TiNiAl2 [I4/mmm], +3% uniaxial strain along [001] by r2SCAN (remark: doubtful) => volume 13.9 Å^3/atom
orthorhombic CaCl2 [Pnnm, No. 58], -1% biaxial strain in the (100) plane by PBEsol => volume 27.3 Å^3/atom [experimental value: unstrained CaCl2 (Pnnm): volume 28.09 Å³/atom (diffraction)]
Cd3SnTe4 [Pm-3m] by PET-OMat-S (machine-learned potential) => Voigt–Reuss–Hill shear modulus 20.54 GPa, E_VRH 52.88 GPa, isotropic Poisson ratio (VRH) 0.287, isotropic aggregate VP 3.192 km/s, aggregate shear-wave velocity VS 1.745 km/s, Debye temperature ΘD from the average sound velocity 187.0 K
BiAuNa4S4 [C2/m, No. 12] by PBEsol => electronic density of states near the Fermi level (within about 0.2 eV) 0.410 states/eV per atom
LaAg [Pm-3m] by LDA => formation energy from the elements -0.22 eV atom⁻¹
Ti2Sn [P63/mmc], +1% biaxial strain in the (0001) plane by PBE => volume 19.0 Å^3/atom [experimental value: unstrained Ti2Sn (P63/mmc): volume 17.81 Å³/atom (diffraction)]
AlGa2LuO6 [R3, No. 146] by PBE => electron effective mass m* 0.32 m0
CPb3 [P-4m2, No. 115], +3% biaxial strain in the (001) plane, other dimensions held by PBE (remark: doubtful) => energy relative to the unstrained structure 12.60 meV per atom
W3NbS8, 2D sheet, -1.2% uniaxial strain along a shortest lattice vector by PBEsol => lattice constant a 3.156 Å, b 11.11 Å, avg. NN distance rNN 2.401 Å, thickness d from the bottommost to the topmost atom 3.143 Å, shortest Nb–neighbor distance in the first coordination shell 2.425 Å, longest Nb–neighbour distance in the first coordination sphere 2.470 Å
SnS2 [Fd-3m, No. 227], +0.5% biaxial strain in the (001) plane by CHGNet 0.3.0 (machine-learned potential) => energy relative to the unstrained structure 0.106 meV per atom, ⟨σ∥⟩ (tension positive) 0.146 GPa
AlSc2N3 [P-3m1, No. 164] by HSEsol => calculated Eg (direct) 3.022 eV
Co2MoB4 [Immm, No. 71], -3% uniaxial strain along [001] by PBE => calculated band gap 0.00 eV
PbSrTi2O6 [I-42m], on the lattice of PbSrSn2O6 by PBE (remark: doubtful) => electron effective mass m* 0.72 m0
InScO3 [R3c, No. 161] by PW91 => formation energy from the elements -2.58 eV atom⁻¹
Ag2Cl3 [R-3c, No. 167] by r2SCAN => volumetric mass density 4.677 g/cm3, avg. NN distance rNN 2.629 Å, lattice constant a 6.588 Å, length of lattice vector c 18.26 Å, mean Cl-site bond distance (CN = 4) 2.660 Å
AlNaSi [P4/nmm, No. 129] by r2SCAN (remark: without LO-TO splitting) => ω_max(Γ) 413 1/cm
hexagonal WO3 [P6/mmm, No. 191] by PET-OMAD-S (machine-learned potential) => volume 15.0 Å^3/atom [experimental value: volume 14.99 Å³/atom (diffraction)]
4H-SiC, started as P63mc by PBEsol => volumetric mass density 3.223 g/cm3, avg. NN distance rNN 1.884 Å, lattice constant a 3.078 Å, length of lattice vector c 10.07 Å, shortest Si–X distance (X any atom) 1.883 Å [experimental value: density 3.21 g/cm³ (mixed 4H and 6H, ceramic, sintered with 1.5 wt% C added, about 0.6 wt% O in powder), a = 3.08 Å (4H, may contain about 1 at% Al, X-ray diffraction)]
Tl3AsS3 [R3m, No. 160], +6.75% shear strain between [0001] and [11-20] by PBE => electron effective mass m* 0.33 m0
VOSe [Cmmm, No. 65] by PBEsol => electronic density of states near the Fermi level (within about 0.2 eV) 0.470 states/eV per atom, spin polarization P close to the Fermi level 68.08 %, maximum atom-resolved spin moment 1.093 μ_B
TiWO4 [Cmmm, No. 65], +2% biaxial strain in the (010) plane, other dimensions held by PBEsol => DOS at EF 0.692 states/eV per atom
BiSb [R3m] by r2SCAN+rVV10 (remark: doubtful: it includes the strain energy of another functional's geometry) => relative total energy (P21/m phase taken as zero) -19.60 meV per atom
BiNaO2 [C2/m, No. 12] by PBEsol => electron effective mass m* 0.51 m0
normal spinel SnMg2O4 by PBEsol (remark: without LO-TO splitting) => ω_max(Γ) 699 1/cm